K1 Mn1 Sb1 [P4/nmm]
functional: r2SCAN+rVV10
largest local moment: 4.25 μB
μ_0M_s: 0.00 T
energy gain of the FM state over the most stable alternative spin configuration: -285 meV per magnetic atom
expt.: ordered moment = 4.1 μB (powder, for Mn, 11 K, neutron diffraction)

Cr3OsO6(OH)2 [C2/m]
functional: r2SCAN
largest local moment: 2.46 μB

Cs3Ni2Cl7 [I4/mmm]
functional: PBE
largest local moment: 1.35 μB
μ_0M_s: 0.00 T
energy gain of the FM state over the most stable alternative spin configuration: -242 meV per magnetic atom

Li2CaAmH6 [Fm-3m]
functional: r2SCAN
largest local moment: 6.23 μB
μ_0M_s: 0.84 T
absolute spin polarisation at the Fermi level: 100 %
energy gain of the FM state over the most stable alternative spin configuration: 43 meV per magnetic atom

Cr1 I1 Mn1 Te2 [Pnma]
functional: r2SCAN+rVV10
largest local moment: 4.45 μB
μ_0M_s: 0.67 T
energy gain of the FM state over the most stable alternative spin configuration: 31 meV per magnetic atom

F7 Mn2 Sb1 [Cm]
functional: r2SCAN+rVV10
largest local moment: 4.25 μB
μ_0M_s: 0.00 T
energy gain of the FM state over the most stable alternative spin configuration: -26 meV per magnetic atom

Br2 Eu2 H4 Zn1 [C2/c]
functional: r2SCAN
largest local moment: 6.74 μB
μ_0M_s: 1.02 T
energy gain of the FM state over the most stable alternative spin configuration: 1 meV per magnetic atom

Ba2BiFeO6 [R-3m]
functional: r2SCAN+U
largest local moment: 3.88 μB
μ_0M_s: 0.00 T
absolute spin polarisation at the Fermi level: 0.0 %
energy gain of the FM state over the most stable alternative spin configuration: -167 meV per magnetic atom

Cd1 Mn2 O3 [Cmc21]
functional: r2SCAN+U
largest local moment: 4.01 μB
μ_0M_s: 0.00 T
energy gain of the FM state over the most stable alternative spin configuration: -75 meV per magnetic atom

Ba1 Mn5 O6 [C2]
functional: r2SCAN+U
largest local moment: 4.00 μB
μ_0M_s: 0.00 T
energy gain of the FM state over the most stable alternative spin configuration: -134 meV per magnetic atom

Co1 Na2 O8 P2 Sr1 [P21/c]
functional: r2SCAN+U
remark: the magnetic order is undecided
largest local moment: 2.64 μB
μ_0M_s: 0.00 T
energy gain of the FM state over the most stable alternative spin configuration: 0.0 meV per magnetic atom

Ni1 O3 Rh1 [R-3]
functional: r2SCAN
largest local moment: 1.28 μB
μ_0M_s: 0.24 T
absolute spin polarisation at the Fermi level: 100 %
energy gain of the FM state over the most stable alternative spin configuration: 71 meV per magnetic atom

Cr4 Na3 O12 [R3]
functional: r2SCAN
largest local moment: 2.28 μB
μ_0M_s: 0.00 T
energy gain of the FM state over the most stable alternative spin configuration: -3 meV per magnetic atom

trirutile iron(III) tellurate
functional: PBE
largest local moment: 3.64 μB
μ_0M_s: 0.00 T
energy gain of the FM state over the most stable alternative spin configuration: -86 meV per magnetic atom
expt.: ordered moment = 4.19 μB (powder, for Fe, 4.2 K, neutron diffraction)

Mg(O2)2 [I4/mmm]
functional: r2SCAN+rVV10
remark: the magnetic order is undecided
largest local moment: 0.33 μB
μ_0M_s: 0.00 T
absolute spin polarisation at the Fermi level: 0.0 %
energy gain of the FM state over the most stable alternative spin configuration: -2 meV per magnetic atom

Ruddlesden-Popper SrGd2Al2O7
functional: r2SCAN
largest local moment: 6.85 μB
μ_0M_s: 0.00 T
energy gain of the FM state over the most stable alternative spin configuration: -2 meV per magnetic atom